How well do first-principles methods describe C14H24CoN2O15P4 (C2/c)?

Volume. Calculations give 9.331 Å³/atom with r2SCAN+rVV10 and 9.551 Å³/atom with rVV10. Experiment gives 9.67 Å³/atom (293 K, diffraction).